- Ru3Ir (space group No. 25), under biaxial strain of +0.75% in the (010) plane: LAK electronic density of states near the Fermi level (within about 0.2 eV) 0.788 states/eV per atom, mean Fermi velocity ⟨v_F⟩ 5.973 10⁵ m/s
- PtHgIn (space group No. 156), under biaxial strain of -3.6% in the (0001) plane: r2SCAN lattice parameter a 4.406 Å, length of lattice vector c 11.71 Å, volumetric mass density 12.92 g cm⁻³, average distance from each atom to its closest neighbor 2.746 Å, minimum distance from Hg to its nearest neighbors 2.746 Å, longest Hg–X distance (X = first-shell neighbor) 3.358 Å
- lithium niobate-type TiFeO3, under biaxial strain of -0.5% in the (0001) plane: MACE-MPA-0 (machine-learned potential) atomic volume 11 A^3/atom [observed: unstrained TiFeO3 (R-3): volume 10.53 Å³/atom (diffraction)]
- zinc metastannate (ZnSnO3) (space group No. 155): PBE+D3 effective mass of electrons 0.19 m₀
- RhCoAl4 (space group P4/mmm): LDA electronic density of states near the Fermi level (within about 0.2 eV) 0.426 states/eV per atom
- D022 tantalum trialuminide, +2% strain applied along the [110] axis: PET-OMat-S (machine-learned potential) lowest optical-branch frequency at the BZ center (negative for an imaginary mode) 167.5 cm-1
- Zr3Hg (space group No. 223): vdW-DF calculated energy band gap 0.0 eV
- TiMoN (space group P3m1), on the lattice of TiMoC: PBEsol electronic density of states near the Fermi level (within about 0.2 eV) 0.433 states/eV per atom, mean Fermi velocity ⟨v_F⟩ 4.853 10⁵ m/s, intraband plasma frequency ω_p (isotropic average) 4.962 eV, basal-plane Drude plasma energy ħω_p 4.846 eV, Drude plasma energy ħω_p along the c axis 5.186 eV, ρ × λ (directional average) 10.67 10⁻¹⁶ Ω m²